formula; space group; case; theory; result; measured
zinc-blende ZnS; -; -; GGA-PBE; formation energy -0.8 eV atom⁻¹; formation enthalpy = -206.1 kJ/mol
ZnIn2Se4 (zinc indium selenide); I-4, tetragonal; (001) in-plane biaxial strain of +2%, no out-of-plane cell relaxation; GGA-PBEsol; frequency of the lowest Γ-point optical mode (negative values denote imaginary frequencies) 65.53 cm^-1; -